{"formula": "Hf2Au", "sg": "I4/mmm, tetragonal", "xc": "MACE-MPA-0 (a learned potential that was trained on PBE), at its own relaxed structure and not DFT's", "ΔE_f [eV per atom]": -0.43}
{"formula": "L12 LaPd3", "sg": "Pm-3m", "xc": "r2SCANh", "a-axis length [Å]": 4.196, "lab value": "a = 4.234 Å (diffraction)"}